Compound & Symmetry & Case & Functional & Result & observed \\
\hline
Co$_5$Ni$_2$SiGe$_3$ & P-6m2 & - & GGA-PBEsol & lattice parameter a 3.885 Å; c 9.756 Å; volumetric mass density 8.567 g/cc; average distance from each atom to its closest neighbor 2.302 Å; shortest Si–neighbor distance in the first coordination shell 2.243 Å; longest Si–X distance (X = first-shell neighbor) 2.543 Å & - \\
BaSr$_2$Ti$_3$O$_9$ & P4/mmm & - & GGA-PBEsol & lattice parameter a 3.926 Å; c 11.78 Å; volumetric mass density 5.490 g/cc; average distance from each atom to its closest neighbor 2.115 Å & - \\
Sc$_4$InB$_2$N$_7$ & Cm & biaxial ε$_∥$ = -0.5%, (001) plane & GGA-PBE & lattice parameter a 13.39 Å; b 3.002 Å; c 8.411 Å; volumetric mass density 4.174 g/cc; average distance from each atom to its closest neighbor 1.867 Å; shortest B–neighbor distance in the first coordination shell 1.380 Å & - \\
Co$_8$NiB$_2$Si$_4$ & I-42m & - & GGA-PBE & lattice parameter a 8.560 Å; c 4.154 Å & - \\
Ba$_2$SrTi$_3$O$_9$ & Cmmm & [001] axis strained uniaxially by -1.5% & GGA-PBE & lattice parameter a 5.676 Å; b 17.01 Å; c 3.934 Å; volumetric mass density 5.682 g/cc; average distance from each atom to its closest neighbor 2.148 Å; shortest Ti–neighbor distance in the first coordination shell 1.967 Å & - \\
Ta$_5$Nb & P2/m & [001] axis strained uniaxially by -2.4% & GGA-PBEsol & lattice parameter a 2.859 Å; b 4.685 Å; c 7.854 Å; volumetric mass density 15.75 g/cc; average distance from each atom to its closest neighbor 2.775 Å; shortest Ta–neighbor distance in the first coordination shell 2.774 Å & - \\
MgZr$_2$TiBi$_2$ & Immm & - & GGA-PBE & lattice parameter a 4.170 Å; b 4.446 Å; c 14.92 Å; volumetric mass density 8.073 g/cc; average distance from each atom to its closest neighbor 2.992 Å; shortest Ti–neighbor distance in the first coordination shell 3.048 Å & - \\
TiRuBi & P-62m & under an applied pressure of 2 GPa & GGA-PBEsol & lattice parameter a 6.775 Å; c 4.107 Å; volumetric mass density 10.92 g/cc; average distance from each atom to its closest neighbor 2.706 Å & - \\
Pd$_4$GeSn & P-6m2 & under an applied pressure of 7.5 GPa & r2SCAN meta-GGA & lattice parameter a 4.377 Å; c 5.526 Å; volumetric mass density 11.18 g/cc; average distance from each atom to its closest neighbor 2.594 Å; Pd-site bond distance averaged over the first neighbor shell 2.819 Å & - \\
Cs$_2$MgCoF$_6$ & P4/mmm & - & PBE+U & lattice parameter a 4.223 Å; c 8.686 Å & - \\
Y$_2$Al$_3$BN$_6$ & Cm & under an applied pressure of 4.5 GPa & GGA-PBE & lattice parameter a 12.11 Å; b 3.135 Å; c 7.588 Å; volumetric mass density 4.081 g/cc; average distance from each atom to its closest neighbor 1.828 Å; shortest Al–neighbor distance in the first coordination shell 1.836 Å & - \\
Zn3HgSe4 & Pm & - & GGA-PBEsol & lattice parameter a 6.687 Å; b 4.055 Å; c 7.059 Å; volumetric mass density 6.183 g/cc; average distance from each atom to its closest neighbor 2.464 Å; angle β between the conventional lattice vectors a and c 90.05 degrees & - \\
TaNb$_3$P$_4$ & C2 & biaxial ε$_∥$ = +1.5%, (010) plane & GGA-PBEsol & lattice parameter a 4.762 Å; b 11.12 Å; c 4.762 Å; volumetric mass density 7.684 g/cc; average distance from each atom to its closest neighbor 2.522 Å; shortest Nb–neighbor distance in the first coordination shell 2.521 Å & - \\
Cd$_4$SSe$_3$ & Cm & - & DFT-LDA & lattice parameter a 15.52 Å; b 4.198 Å; c 7.266 Å; volumetric mass density 5.706 g/cc; average distance from each atom to its closest neighbor 2.545 Å; angle β between the conventional lattice vectors a and c 117.9 degrees & - \\
SnSi$_3$C$_2$Ge$_2$ & Pmm2 & biaxial ε$_∥$ = -2.4%, (100) plane & GGA-PBEsol & lattice parameter a 3.862 Å; b 6.298 Å; c 5.218 Å; volumetric mass density 4.870 g/cc; average distance from each atom to its closest neighbor 2.062 Å; shortest C–neighbor distance in the first coordination shell 1.875 Å & - \\
LaYO$_3$ & C2/m & biaxial ε$_∥$ = -3%, (001) plane & r2SCAN meta-GGA & lattice parameter a 13.17 Å; b 3.721 Å; c 6.670 Å; volumetric mass density 6.370 g/cc; average distance from each atom to its closest neighbor 2.284 Å; shortest O–neighbor distance in the first coordination shell 2.157 Å & - \\
SiGe & R-3m & - & GGA-PBE & lattice parameter a 3.961 Å; c 19.38 Å; volumetric mass density 3.811 g/cc; average distance from each atom to its closest neighbor 2.392 Å & - \\
alpha-SnO & P4/nmm & biaxial ε$_∥$ = -2.25%, (001) plane & PBE+D3(BJ) & lattice parameter a 3.751 Å; c 4.825 Å; volumetric mass density 6.591 g/cc; average distance from each atom to its closest neighbor 2.220 Å; shortest O–neighbor distance in the first coordination shell 2.220 Å; longest O–X distance (X = first-shell neighbor) 2.220 Å & unstrained SnO (litharge type (B10), P4/nmm): a = 3.793 Å; unstrained SnO (tP4, P4/nmm): density 6.45 g/cm³ \\
In2PN & P-4m2 & at 2 GPa & GGA-PBE & lattice parameter a 3.866 Å; c 5.447 Å; volumetric mass density 5.601 g/cc; average distance from each atom to its closest neighbor 2.307 Å; mean In-site bond distance (CN = 4) 2.372 Å & - \\
NaLi$_3$V$_2$F$_{12}$ & P1 & - & PBE+U & lattice parameter a 5.113 Å; b 5.138 Å; c 9.510 Å & - \\
ZrI$_4$ & P2/c & [100] axis strained uniaxially by +1.2% & PBE+D3(BJ) & lattice parameter a 7.248 Å; b 8.315 Å; c 7.019 Å; volumetric mass density 4.976 g/cc; average distance from each atom to its closest neighbor 2.780 Å; shortest Zr–neighbor distance in the first coordination shell 2.714 Å & unstrained ZrI4 (monoclinic, P2/c): density 4.793 g/cm³ \\
Lu$_5$Ni$_{19}$B$_6$ & P6/mmm & - & GGA-PBE & lattice parameter a 4.912 Å; c 16.96 Å & a = 4.943, c = 17.161 Å (diffraction) \\
CSi$_7$ & Amm2 & biaxial ε$_∥$ = -1.2%, (100) plane & r2SCAN meta-GGA & lattice parameter a 3.672 Å; b 7.268 Å; c 10.27 Å; volumetric mass density 2.529 g/cc; average distance from each atom to its closest neighbor 2.130 Å; shortest C–neighbor distance in the first coordination shell 1.973 Å & - \\
LaLuAl2O6 & R32 & - & GGA-PBE & lattice parameter a 5.338 Å; c 12.96 Å; volumetric mass density 7.228 g/cc; average distance from each atom to its closest neighbor 1.991 Å; shortest Al–neighbor distance in the first coordination shell 1.900 Å; longest Al–X distance (X = first-shell neighbor) 1.937 Å & - \\